- cubic Hf<sub>3</sub>N<sub>4</sub> in #227, neutral interstitial Hf, 28-atom host supercell: PBEsol (remark: doubtful) calculated widest DOS gap near the Fermi level E<sub>F</sub> 0.282 eV; vs lab value: undoped Hf3N4 (I-43d): band gap 1.8 eV (at an unstated temperature, by x-ray absorption and emission)